Calculated properties

PBEsol+U predicts that layered lithium cobalt oxide has a hole conductivity effective mass (directional harmonic mean) of 3.439 mₑ.
GGA-PBEsol predicts that zinc-blende gallium phosphide (P = 2 GPa) has a hole conductivity effective mass (directional harmonic mean) of 0.213 mₑ, a G_Hill of 53.53 GPa, a polycrystalline Young's modulus (Hill) of 134.8 GPa, a single-crystal elastic constant C11 of 143.0 GPa and a single-crystal elastic constant C12 of 68.64 GPa. Experimentally, GaP (F-43m) at ambient pressure has a shear modulus of 56 GPa (polycrystal, 298 K), a Young's modulus of 139 GPa (polycrystal, 298 K), a C11 of 140.5 GPa (298 K) and a C12 of 62 GPa. Experimentally, GaP (zincblende, F-43m) at ambient pressure has a hole mass of 0.5 m_e (300 K).